DFT results

SnGeS3 (P2_1/m) / r2SCAN+rVV10, harmonic / minimum optical phonon frequency at q = 0 (r2SCAN, imaginary given as negative) 31 1/cm / highest Γ-point phonon frequency without LO-TO splitting (r2SCAN) 421 1/cm / lowest wavenumber of the cell-doubling phonons calculated with r2SCAN (negative if imaginary) 8 1/cm / largest-magnitude imaginary frequency in the r2SCAN phonon spectrum (shown as negative, 0 if none) 0 1/cm / maximum phonon energy ħω_max (r²SCAN) 428 1/cm / average phonon frequency (r2SCAN) 202 1/cm [measured: SnGeS3 (P21/c): highest zone-centre phonon = 432 cm⁻¹ (single crystal, 4.2 K, unpolarised Raman scattering)]
ScAuSi (F-43m) / r2SCAN, harmonic / minimum optical phonon frequency at q = 0 (r2SCAN, imaginary given as negative) 216 1/cm / highest Γ-point phonon frequency without LO-TO splitting (r2SCAN) 267 1/cm / lowest wavenumber of the cell-doubling phonons calculated with r2SCAN (negative if imaginary) 68 1/cm / largest-magnitude imaginary frequency in the r2SCAN phonon spectrum (shown as negative, 0 if none) 0 1/cm / maximum phonon energy ħω_max (r²SCAN) 319 1/cm / average phonon frequency (r2SCAN) 200 1/cm
Rh2Y3Sb3 (R-3m) / r2SCAN, harmonic / minimum optical phonon frequency at q = 0 (r2SCAN, imaginary given as negative) 66 1/cm / highest Γ-point phonon frequency without LO-TO splitting (r2SCAN) 197 1/cm / lowest wavenumber of the cell-doubling phonons calculated with r2SCAN (negative if imaginary) -14 1/cm / largest-magnitude imaginary frequency in the r2SCAN phonon spectrum (shown as negative, 0 if none) -14 1/cm / maximum phonon energy ħω_max (r²SCAN) 207 1/cm
Al5Ca2F19 (C2/m) / r2SCAN, harmonic / minimum optical phonon frequency at q = 0 (r2SCAN, imaginary given as negative) 12 1/cm / highest Γ-point phonon frequency without LO-TO splitting (r2SCAN) 775 1/cm / lowest wavenumber of the cell-doubling phonons calculated with r2SCAN (negative if imaginary) 12 1/cm / largest-magnitude imaginary frequency in the r2SCAN phonon spectrum (shown as negative, 0 if none) 0 1/cm / maximum phonon energy ħω_max (r²SCAN) 787 1/cm / average phonon frequency (r2SCAN) 355 1/cm
Y2La2Ca7O9 (I4/mmm) / r2SCAN, harmonic / minimum optical phonon frequency at q = 0 (r2SCAN, imaginary given as negative) 39 1/cm / highest Γ-point phonon frequency without LO-TO splitting (r2SCAN) 513 1/cm / lowest wavenumber of the cell-doubling phonons calculated with r2SCAN (negative if imaginary) 21 1/cm / largest-magnitude imaginary frequency in the r2SCAN phonon spectrum (shown as negative, 0 if none) 0 1/cm / maximum phonon energy ħω_max (r²SCAN) 513 1/cm / average phonon frequency (r2SCAN) 261 1/cm
AlYB4 (Cmmm) / r2SCAN, harmonic / minimum optical phonon frequency at q = 0 (r2SCAN, imaginary given as negative) 172 1/cm / highest Γ-point phonon frequency without LO-TO splitting (r2SCAN) 935 1/cm / lowest wavenumber of the cell-doubling phonons calculated with r2SCAN (negative if imaginary) 119 1/cm / largest-magnitude imaginary frequency in the r2SCAN phonon spectrum (shown as negative, 0 if none) 0 1/cm / maximum phonon energy ħω_max (r²SCAN) 947 1/cm / average phonon frequency (r2SCAN) 490 1/cm
Mo5O14Cl2 (Cm) / r2SCAN+rVV10, harmonic / minimum optical phonon frequency at q = 0 (r2SCAN, imaginary given as negative) 31 1/cm / highest Γ-point phonon frequency without LO-TO splitting (r2SCAN) 1057 1/cm / lowest wavenumber of the cell-doubling phonons calculated with r2SCAN (negative if imaginary) -108 1/cm / largest-magnitude imaginary frequency in the r2SCAN phonon spectrum (shown as negative, 0 if none) -108 1/cm / maximum phonon energy ħω_max (r²SCAN) 1060 1/cm
TiTa2W2B4C3 (P-6m2) / r2SCAN, harmonic / minimum optical phonon frequency at q = 0 (r2SCAN, imaginary given as negative) 93 1/cm / highest Γ-point phonon frequency without LO-TO splitting (r2SCAN) 938 1/cm / lowest wavenumber of the cell-doubling phonons calculated with r2SCAN (negative if imaginary) 49 1/cm / largest-magnitude imaginary frequency in the r2SCAN phonon spectrum (shown as negative, 0 if none) 0 1/cm / maximum phonon energy ħω_max (r²SCAN) 953 1/cm / average phonon frequency (r2SCAN) 475 1/cm